Simulation summary

* 3R-MoS2 [R3m]: PBE+D3(BJ) mean atomic volume 17 Å³ per atom; vs experiment: volume 17.61 Å³/atom (diffraction)